compound & symmetry & system & method & computed bandgap [eV] & expt. \\
\hline
ZnAlSbTe & Pmc2$_1$ & - & HSE06 & 2.09 & - \\
Cs$_2$NiSbAs & P2$_1$/m & - & HSE06 & 1.47 & - \\
PdSe$_2$Cl$_6$ & P$\bar{1}$ & - & r²SCAN+rVV10 & 1.78 & - \\
rhombohedral KAsF6 & R-3 & - & HSE06 & 8.11 & - \\
Cs$_2$Bi$_2$ThSe$_6$ & P$\bar{3}$1m & - & HSE06 & 2.42 & - \\
Cs$_3$ZnP$_2$H & Cm & start: HSE06 & GW (G0W0 from HSE06) & 2.68 & - \\
K$_2$HfF$_6$ & P$\bar{6}$2m & - & HSE06 & 9.33 & - \\
Na3CuC4 & I-4m2 & - & r²SCAN & 1.88 & - \\
LuCu$_2$BS$_4$ & I$\bar{4}$2m & - & r²SCAN & 0.18 & - \\
BaSrIrH$_5$ & P4/nmm & - & HSE06 & 0.96 & - \\
Cs$_2$Mg(TeO$_3$)$_2$ & R$\bar{3}$m & - & DD-r²SCANH with spin-orbit coupling & 6.42 & - \\
TiSn(BO3)2 & R-3 & - & r²SCAN & 2.18 & - \\
CsRb$_2$YF$_6$ & P$\bar{3}$1c & - & HSE06 & 8.00 & - \\
Pt$_8$B & Fm$\bar{3}$m & - & r²SCAN & 0.00 & - \\
Cs$_2$CdIBr$_3$ & P2$_1$/m & - & r²SCAN & 3.82 & - \\
AgGaBr$_4$ & C222$_1$ & - & HSE06 & 3.94 & - \\
Li3BaCuSe3 & Pmm2 & - & HSE06 & 2.00 & - \\
Cs$_3$(OH)$_3$·2H$_2$O & Cm & - & r²SCAN+rVV10 & 4.73 & - \\
RbTl4Br5 & P4/mmm & - & HSE06 & 2.68 & - \\
CsI & P6$_3$/mmc & - & HSE06 & 4.82 & CsI (Pm-3m): band gap = 6.1 eV (300 K, Tl-activated scintillator) \\
Cu$_2$MgTiO$_4$ & C2/m & - & HSE06 & 2.06 & - \\
LiLuO$_2$ & P3m1 & - & DD-r²SCANH with spin-orbit coupling & 7.35 & - \\
RbBF4 & I41/amd & - & an optimally tuned hybrid with spin-orbit coupling & 14.22 & - \\
matlockite (PbClF) & - & - & DD-r²SCANH with spin-orbit coupling & 5.06 & band gap = 5.2 eV (single crystal, reflection spectroscopy) \\